formula & space group & system & functional & remark & result & expt. \\
\hline
YInAl2O6 & Cm & - & PBEsol & - & computed energy gap 2.96 eV & - \\
PtTe2 & - & 2D sheet & LDA & - & E_vac − E_VBM 4.93 eV & - \\
CaAu2ZrS4 & Pc & - & PBE & doubtful: it includes the strain energy of another functional's geometry & formation energy per atom -1.00 eV per atom & - \\
CrReO6 & P4/mmm & at 5 gigapascals & PBEsol & - & density of states at the Fermi energy 0.293 states/eV per atom & - \\
Fe4Co3Ni & Im-3m & - & PBE & - & unit cell dimension a 5.687 angstrom; theoretical density 8.284 g/cm^3; average distance from each atom to its closest neighbor 2.463 angstrom & - \\
Ni2MnHg & Fm-3m & - & PBEsol & - & lowest ω_opt(Γ) (< 0 if imaginary) 167.6 cm^-1 & - \\
PbSn3S8 & Cmmm & - & PBE & - & formation energy per atom -0.05 eV per atom & - \\
Nb3Mo3Al2 & R32 & - & PBEsol & - & unit cell dimension a 7.122 angstrom; c-axis lattice parameter 8.687 angstrom; theoretical density 8.101 g/cm^3; average distance from each atom to its closest neighbor 2.584 angstrom & - \\
WNbSe2Te2 & P3m1 & - & r2SCAN+rVV10 & - & computed energy gap 0.00 eV & - \\
Hf2SnSiO8 & I-4m2 & - & MACE-MPA-0 (machine-learned potential) & without LO-TO splitting & highest optical phonon frequency at Γ 918 cm^-1 & - \\
ZrTi2N3 & P2/m & [010] axis strained uniaxially by +1.2% & PET-OMAD-S (machine-learned potential) & - & cell volume per atom 10.2 A^3/atom & - \\
In2GaAlP4 & Cm & - & PBE & - & mean P-site bond distance (CN = 4) 2.483 angstrom & - \\
W2MoReSe8 & P3m1 & at 4 gigapascals & r2SCAN+rVV10 & - & electronic density of states near the Fermi level (within about 0.4 eV) 0.235 states/eV per atom & - \\
AlB7As8 & Imm2 & - & SCAN & doubtful & electronic density of states near the Fermi level (within about 0.4 eV) 0.047 states/eV per atom & - \\
Ge3Si3N8 & Pm & +2% biaxial strain in the (010) plane & PET-OMat-S (machine-learned potential) & - & cell volume per atom 12.0 A^3/atom & - \\
GaAl3P2As2 & Pmm2 & - & HSE06@PBE & - & computed lowest direct bandgap 2.150 eV & - \\
monoclinic Ga2S3 & - & - & HSE06@PBE & - & computed lowest direct bandgap 2.718 eV & band gap 3.05 eV (monoclinic, single crystal, 300 K, thermoreflectance) \\
WPtGe & P-62m & - & SevenNet-0 (machine-learned potential) & - & lowest ω_opt(Γ) (< 0 if imaginary) -116.3 cm^-1 & - \\
AuIn & Cmmm & at 4.5 gigapascals & PBE & - & cell volume per atom 20.2 A^3/atom & - \\
SiSn & R-3m & (11-20) plane strained biaxially by -1% & PET-OMat-S (machine-learned potential) & without LO-TO splitting & highest optical phonon frequency at Γ 445 cm^-1 & - \\
NaH2N & P4_2/ncm & - & PBE+D3(BJ) & - & static dielectric constant 6.9 & - \\
W5GeSi2 & Ima2 & (100) plane strained biaxially by +2.4% & PET-MAD-S 1.6 (machine-learned potential) & - & cell volume per atom 14.9 A^3/atom & - \\
B2 AgMg & Pm-3m & - & PBEsol & - & elastic constant C44 56.48 GPa; VRH Poisson's ratio 0.318; polycrystalline P-wave velocity 4.291 km s⁻¹; transverse elastic wave velocity in the polycrystal 2.217 km s⁻¹; ΘD (elastic) 283.8 K & C44 49.4 GPa (beta', single crystal, 200 K) \\
TaSnPt2S8 & P2/m & - & vdW-DF-C09 & - & electronic density of states near the Fermi level (within about 0.4 eV) 0.450 states/eV per atom & - \\
Mn2FeTe3 & R32 & -2.25% biaxial strain in (0001), no Poisson relaxation & PBE & - & average distance from each atom to its closest neighbor 2.679 angstrom; shortest Fe–neighbor distance in the first coordination shell 2.626 angstrom; first-shell Fe bond distance (max.) 3.053 angstrom & - \\
Sc3Al2InN6 & P-1 & P-1 ordered phase, 36% dissimilar pairs & PET-OMAD-S (machine-learned potential) & - & formation energy per atom -1.37 eV per atom & - \\
PAsO4 & Pnma & -2.4% biaxial strain in (001), no Poisson relaxation & PBE+D3(BJ) & - & computed lowest direct bandgap 4.795 eV & - \\
Ru2Co2NiSi10 & R3m & - & MACE-MPA-0 (machine-learned potential) & - & formation energy per atom -0.38 eV per atom & - \\
Li5MnCo4O10 & C2/m & - & r2SCAN & - & magnetic moment per atom 0.20 μB/atom & - \\
HfSnS2Se2 & P3m1 & at 2 gigapascals & PBE0@PBE & - & computed energy gap 1.94 eV & - \\
WMo3S7Se & P3m1 & +2% biaxial strain in (0001), no Poisson relaxation & HSE06@PBE & - & computed energy gap 0.84 eV & - \\
CaI2 & Pnnm & - & PBEsol & - & static dielectric constant 7.8 & - \\